Calculated properties

compound; space group; case; lab value; method; remark; result
Ni1 Si4 Ti3; Pm, monoclinic; -; -; PET-OMat-S (machine-learned potential); -; V/N 14.2 Å^3/atom
Al2 N1 P1; P3m1, trigonal; -; -; PBE+D3(BJ); without LO-TO splitting; highest phonon wavenumber at q = 0 (without LO–TO splitting) 727 cm-1
ordered Na₁.₅Li₀.₅ZnS₂; Imm2, orthorhombic; -; -; r²SCAN; -; calculated Eg (direct) 2.147 eV
ordered Sn₀.₅Si₀.₅O₂; Pmn2₁, orthorhombic; -1.2% isotropic strain within the (001) plane; -; PET-MAD-S 1.6 (machine-learned potential); -; "E(ε) − E(0) 3.556 meV per atom; average in-plane stress (σxx + σyy)/2 (tensile > 0) -4.791 GPa"
ordered Si₀.₂₅Ge₀.₇₅O₂; C2, monoclinic; uniaxially strained by -1% along [010]; -; GLLB-SC; -; conduction-band effective mass 0.56 m₀
Ga6N5P; P3m1; +1% biaxial strain in the (0001) plane; -; GFN1-xTB (tight binding); -; "E(ε) − E(0) 1.540 meV per atom; average in-plane stress (σxx + σyy)/2 (tensile > 0) 1.673 GPa"
In; Fm-3m, cubic; -; In (I4/mmm): volume 26.14 Å³/atom (diffraction); PBE; -; V/N 27.2 Å^3/atom
CoAgAl2; P4/mmm; -; -; PBEsol; -; "C13 115.4 GPa; C33 152.8 GPa; C44 78.15 GPa; maximum site-projected spin moment 0.502 μB"
ordered Zr₀.₇₅Ti₀.₂₅O₂; C222, orthorhombic; -1.5% isotropic strain within the (100) plane; -; PBEsol; -; "longest Ti bond length in the first coordination shell 2.008 Å; strain perpendicular to the (100) plane 1.869 %"
ZrTiH2; Pmmm; -; -; PBE; -; longest Ti bond length in the first coordination shell 1.891 Å
high-temperature clinoenstatite (MgSiO₃); C2/c, monoclinic; -; MgSiO3 (R-3): highest zone-centre phonon 802 cm⁻¹ (powder, 293 K, Raman spectroscopy); PBE; without LO-TO splitting; highest phonon wavenumber at q = 0 (without LO–TO splitting) 1033 cm-1
Sr2Y2CP2; P-6m2; +3% uniaxial strain along [1-100]; -; PBEsol; -; V/N 26.4 Å^3/atom
HfTiSi2; R-3m; -; -; PET-OMAD-S (machine-learned potential); -; V/N 17.2 Å^3/atom
La2 O7 V2; Fd-3m, cubic; -; -; PET-OMat-S (machine-learned potential); -; "G_VRH 66.50 GPa; E_VRH 176.3 GPa; C11 260.9 GPa; C12 121.9 GPa; C44 64.60 GPa; ν_VRH 0.325"
Nb1 O8 Si2 Zr1; I-4m2, tetragonal; -; -; SevenNet-l3i5 (machine-learned potential); -; "C44 89.49 GPa; ν_VRH 0.322; isotropic aggregate VP 8.333 km/s; polycrystalline shear wave velocity 4.273 km/s; elastic Debye temperature θD 639.4 K"
C1 N1 Nb1 W1; P3m1, trigonal; -; -; PBEsol; -; E_f -0.52 eV atom⁻¹
Ge1 Si6; R3m, rhombohedral; +2% isotropic strain within the (0001) plane; -; PBEsol; -; strain perpendicular to the (0001) plane -0.854 %
ordered MnSe₀.₅Te₀.₅; R3m, rhombohedral; -; -; PBE+D2; not the ground state; net magnetic moment μ 2.47 μB per atom
Ag6Cl5I; Cmmm; -; -; PBEsol; -; calculated band gap Eg 0.51 eV
Ca1 O4 Zn3; R3m, rhombohedral; uniaxially strained by -1.2% along [11-20]; -; PBE+D3; -; calculated Eg (direct) 1.066 eV
Cr1 P2 Ta1; P3m1, trigonal; -; -; PBE; -; "density 6.791 g/cc; ⟨dNN⟩ 2.316 Å; lattice constant a 3.350 Å; lattice parameter c 7.420 Å; mean distance d_avg of the 4 nearest atoms from the P site 2.361 Å"
CaMnSO2; P4/mmm; -; -; LDA; -; V/N 12.7 Å^3/atom
ZnS2; Pa-3; -; -; PBE; -; lowest zone-center optical phonon frequency (negative if imaginary) 74.02 cm-1
Cd1 Pb1 Se1 Te1; R3m, rhombohedral; uniaxially strained by -3% along [11-20]; -; r²SCAN; -; "lattice constant a 4.327 Å; lattice parameter c 21.45 Å; density 7.693 g/cc; ⟨dNN⟩ 2.954 Å; shortest Pb–X distance (X in the first shell) 3.095 Å; longest Pb bond length in the first coordination shell 3.204 Å"
Co1 Fe1 Sc1 Ta1; P4mm, tetragonal; -; -; PBE; -; calculated band gap Eg 0.00 eV
ordered Pt₂Sn₁.₅Si₁.₅; P-6m2, hexagonal; -; -; PBE; -; E_f -0.38 eV atom⁻¹
ordered Hf₀.₅Zr₀.₂₅Ti₀.₂₅O₂; Pm, monoclinic; -; -; r²SCAN0; -; calculated band gap Eg 5.73 eV
27R-SiC; -; uniaxially strained by +3.6% along [1-100]; unstrained SiC (27-layer polytype, R3m): volume 10.34 Å³/atom (diffraction); CHGNet 0.3.0 (machine-learned potential); -; V/N 10.6 Å^3/atom
Ga1 N1; -; uniaxially strained by +0.5% along [11-20]; unstrained Ga1 N1 (P63mc): highest zone-centre phonon 692 cm⁻¹ (300 K, inelastic x-ray scattering); PBEsol; without LO-TO splitting; highest phonon wavenumber at q = 0 (without LO–TO splitting) 677 cm-1
ZrTiO4; I-4m2; +2% biaxial strain in the (001) plane, other dimensions held; -; PBEsol; -; "⟨dNN⟩ 2.002 Å; shortest Ti–X distance (X in the first shell) 1.972 Å; longest Ti bond length in the first coordination shell 2.017 Å"
Hg3 S2 Se1; C2, monoclinic; -; -; PBE+D3(BJ); -; "lattice constant a 7.346 Å; b-axis lattice constant 4.177 Å; lattice parameter c 9.594 Å; density 8.404 g/cc; ⟨dNN⟩ 2.438 Å; lattice angle β of the conventional cell 90.83 degrees"
Co3 Mn1; R-3m, rhombohedral; -0.5% isotropic strain within the (0001) plane; -; PBEsol; -; V/N 10.9 Å^3/atom